Calculated properties

monoclinic CuNiO(PO₄) (C2/c); DFT-r2SCAN; atomic volume 10.5 Å³ per atom
monoclinic K₄PbO₃ (P2₁); DFT-r2SCAN; atomic volume 21.5 Å³ per atom [observed: K4PbO3 (Pbca): volume = 21.81 Å³/atom (diffraction)]
orthorhombic Cs₂Zn₃S₄ (C222); r2SCAN+rVV10; atomic volume 24.9 Å³ per atom
rhombohedral Be₁₀O₇N₂ (R3m); DFT-PBE; atomic volume 7.0 Å³ per atom
Ca2ScNbO6 (P21/c); DFT-r2SCAN; atomic volume 12.2 Å³ per atom
rhombohedral Ca₄PtP₂ (R-3m); DFT-HSE06; atomic volume 24.5 Å³ per atom
hexagonal AuCN (aurous cyanide) (P6mm); r2SCANh; atomic volume 17.7 Å³ per atom
monoclinic Na₂Si₂O₅ (disodium disilicate) (C2); DFT-HSE06; atomic volume 14.3 Å³ per atom [observed: Na2Si2O5 (P21/c): volume = 12.80 Å³/atom (diffraction)]
TbCoBeSi (Cmcm); DFT-PBE; atomic volume 15.3 Å³ per atom
trigonal GdCmO₃ (P-3m1); DFT-r2SCAN; atomic volume 14.6 Å³ per atom
cubic MgMnNi₂ (Fm-3m); DFT-PBE; atomic volume 13.0 Å³ per atom
hexagonal Sc₅Pb₃C (P6₃/mcm); DFT-PBE; atomic volume 21.9 Å³ per atom
triclinic Nb(BO₃)(TeO₃) (P-1); DFT-HSE06; atomic volume 15.0 Å³ per atom
tetragonal Mg₄Ni₂SiO₈ (I4/mmm); DFT-HSE06; atomic volume 9.5 Å³ per atom
rhombohedral Be₂B₆N₇ (R-3m); DFT-r2SCAN; atomic volume 6.2 Å³ per atom
rhombohedral LiAl₂RuO₆ (R3); DFT-r2SCAN; atomic volume 9.2 Å³ per atom
orthorhombic ordered Cs₀.₂₅K₀.₇₅Au (Pmm2), non-spin-polarized; DFT-r2SCAN; atomic volume 34.5 Å³ per atom
tetragonal RbMgBi (P4/nmm); r2SCAN+rVV10; atomic volume 35.2 Å³ per atom
Ta3O7F (Cmmm); DFT-r2SCAN; atomic volume 12.1 Å³ per atom
rhombohedral Cs₂BiCuI₆ (R3m); DFT-r2SCAN; atomic volume 45.9 Å³ per atom
tetragonal TlGaF₄ (P4/mbm); DFT-PBEsol; atomic volume 14.7 Å³ per atom
monoclinic CsSrCuC₄ (Cm); DFT-r2SCAN; atomic volume 24.6 Å³ per atom
LiNi2ScO4 (Cmmm); DFT-r2SCAN; atomic volume 9.4 Å³ per atom
Ba2LaTaO6 (Fm-3m); DFT-HSE06; atomic volume 16.4 Å³ per atom
MnAs2S4 (C2/c); r2SCAN+rVV10; atomic volume 23.6 Å³ per atom
rhombohedral Ba₂AuO₂Cl (R-3m); r2SCAN+rVV10; atomic volume 25.5 Å³ per atom
monoclinic Sr₂FeOsO₆ (P2₁/c); DFT-r2SCAN; atomic volume 12.2 Å³ per atom
spinel mercury thioindate; DFT-r2SCAN; atomic volume 23.4 Å³ per atom [observed: volume = 22.57 Å³/atom (diffraction)]
Ba3ZnTa2O9 (Immm); r2SCANh; atomic volume 13.7 Å³ per atom
tetragonal LaRh₂Ge₂ (I4/mmm); DFT-r2SCAN; atomic volume 18.7 Å³ per atom
hexagonal KAu₃S₂ (P6₃mc); HSEsol; atomic volume 27.8 Å³ per atom
cubic barium difluoride; r2SCAN+rVV10; atomic volume 19.5 Å³ per atom [observed: volume = 19.86 Å³/atom (diffraction)]